Computed values

Calculations on CH₃N₃O₂Se [P1̄, no. 2] with PET-OMat-S+D3(BJ) (machine-learned potential) yield an atomic volume of 12.1 Å³ per atom.
With PBEsol+D3, we obtain for MgGa2SSe3 [P1] (+2% uniaxial strain along [001]) an atomic volume of 23.6 Å³ per atom.
Calculations on Ni (nickel) (-1.5% strain applied along the [111] axis) with vdW-DF-cx yield an atomic volume of 10.4 Å³ per atom. As measured, unstrained Ni (Fm-3m) has a volume of 10.94 Å³/atom (293 K, diffraction).
With PET-OMat-S (machine-learned potential), we obtain for Pd₂NiSn [P4/mmm, no. 123] an atomic volume of 15.4 Å³ per atom.